HSE06 gives a Pb-on-In substitution in InCuSiTe₄ (I4̄) (1 in 5) (remark: doubtful: it includes the strain energy of another functional's geometry) a substitution energy of 1.2 eV.
GGA-PBEsol predicts that the (100) surface of matlockite-type cerium oxychloride (4.0 Å film) has a γ_surf of 0.5 J/m^2.
LDA gives Si substituting for Ge (4-fold site) in Sr2Pt4AlGe3 (P-4m2) (1 in 12) a density of electronic states g(E) within roughly 0.4 eV on either side of the Fermi level of 0.543 states/eV per atom.
r²SCAN predicts that a Gd-on-Nb substitution in wolframite indium niobate (1 in 4) (remark: doubtful: it includes the strain energy of another functional's geometry) has a substitution energy of 4.3 eV.
GGA-PBEsol gives InAl₅Ga₆Zn₄ (C2/m) an average distance d_avg from Al to the 12 nearest atoms of 2.883 Å and an average distance d_avg from In to the 12 nearest atoms of 2.956 Å.
GGA-PBEsol gives GaNb₂N (P6₃/mmc) a B_0 of 190 GPa.
r²SCAN gives the (110) surface of Ir₈Nb (I4/mmm) (11.6 Å film) a γ_surf of 3.0 J/m^2.
r²SCAN+SOC predicts that the (100) surface of HfCs₂Cl₄Br₂ (C2/m) (6.4 Å film) has a conduction band minimum below the vacuum level of 2.1 eV.
r²SCAN+D3(BJ)-ATM gives a Sc-on-Zr substitution in AuZr₂B₂ (Cmmm) (1 in 12) a density of electronic states g(E) within roughly 0.4 eV on either side of the Fermi level of 0.458 states/eV per atom.
LDA gives a neutral Nb antisite on the Te site in Nb₂Te (P4/nmm) (24-atom cell) a density of electronic states g(E) within roughly 0.4 eV on either side of the Fermi level of 0.720 states/eV per atom.
GGA-PBEsol predicts that an In-on-Pd substitution in PdK₂F₃Cl (Amm2) (1 in 4) has a calculated energy of the lowest unoccupied state relative to the highest occupied state of 0.681 eV.
LDA gives Au substituting for Zn (site 3 of 3) in YZn12 (C2/m) (1 in 24) a density of electronic states g(E) within roughly 0.4 eV on either side of the Fermi level of 0.242 states/eV per atom.
GGA-PBEsol gives MoKCs₂Br₄Cl₂ (I4/mmm) a largest single-site spin moment (m_max) of 1.900 μ_B.
PET-OMAD-S (machine-learned potential) gives Mo₄Ti (R3̄m) an average volume per atom of 15 Å³/atom.
r²SCAN gives the (110) surface of Pd₃Sc₂Y (P4/mmm) (7.1 Å film) a mean nearest-neighbour (NN) spacing of 2.769 Å, an extent of the slab's atomic coordinates along the surface normal of 5.100 Å and a minimum distance between any two atoms of 2.667 Å.
PET-MAD-S 1.6 (machine-learned potential) gives Cd₃BeSe₄ (P4̄3m) a B_0 of 54 GPa.
GGA-PBEsol predicts that Rh substituting for Al in Ta3Al2C (P4132) (1 in 8) has a substitution energy of -1.1 eV.
HSE06 gives Na₃SbCo₂O₆ (C2/m) (remark: doubtful: it includes the strain energy of another functional's geometry) a formation energy from the elements of -1.6 eV atom⁻¹.
r²SCAN gives Ge₃Si₂C₃ (Fmm2) an average volume per atom of 13 Å³/atom.
GGA-PBEsol predicts that a Sn-on-Cu substitution in stannite copper cadmium germanium selenide (1 in 8) has a substitution energy of 1.5 eV.
r²SCAN gives the (101̄0) surface of CdCuGd (P6̄2m) (12.8 Å film) a γ_surf of 1.3 J/m^2.
r²SCAN gives the (010) surface of Ir2S3 (Pbcn) (12.0 Å film) a mean nearest-neighbour (NN) spacing of 2.305 Å, an extent of the slab's atomic coordinates along the surface normal of 11.48 Å and a minimum distance between any two atoms of 2.248 Å.
GGA-PBEsol predicts that AlInAu₂Te₄ (I4̄2m) has a B_0 of 53 GPa.
DSH predicts that MgCdZnSe3 (Imm2) has a calculated maximum bandgap in the neighbourhood of the Fermi energy of 3.019 eV and a calculated energy of the lowest unoccupied state relative to the highest occupied state of 3.019 eV.
HISS gives the (010) surface of Cd3ZnSe3Te (Cm) (10.7 Å film) a calculated band gap of 2.6 eV.
EAM (force field) gives TaTi₅ (P6̄2m) (remark: without LO-TO splitting) a highest-frequency Γ mode without LO–TO splitting of 278 1/cm.
HSE06 predicts that ZnSnO₃ (zinc metastannate) (Pnc2) has a calculated maximum bandgap in the neighbourhood of the Fermi energy of 2.688 eV and a calculated energy of the lowest unoccupied state relative to the highest occupied state of 2.688 eV. In experiments on ZnSnO3 (phase not stated), the band gap is 3.5 eV (1e+20 carriers per cm³).
r²SCAN+rVV10 predicts that MnMg₂I₃Br₃ (P1) has a theoretical density of 4.350 g/cm^3, a mean nearest-neighbour (NN) spacing of 2.739 Å, a cell length a of 6.691 Å, a cell parameter along the b axis of 6.893 Å, a c-axis length of 6.914 Å and an average distance d_avg from I to the 3 nearest atoms of 2.892 Å.
r²SCAN predicts that Zn substituting for Cu (site 3 of 9) in Pd2AgCu9Sn4 (Pm) (1 in 18) has a cell length a of 4.817 Å, a cell parameter along the b axis of 4.381 Å, a c-axis length of 11.31 Å, a mean dopant–neighbour distance over the 12 closest atoms of 2.765 Å and a ΔV/V (per-atom volumes) of 0.797 %.
SevenNet-l3i5 (machine-learned potential) gives Al₅NiSc₃ (P6̄2m) an average volume per atom of 18 Å³/atom.
GGA-PBEsol predicts that Sc₂Si₂O₇ (scandium disilicate) (P2₁/c) has an average volume per atom of 11 Å³/atom. In experiments on Sc2Si2O7 (C2/m), the volume is 11.47 Å³/atom (diffraction).
r²SCAN predicts that the (100) surface of SnCd₂GeAs₄ (I4̄) (15.1 Å film) has a γ_surf of 0.7 J/m^2.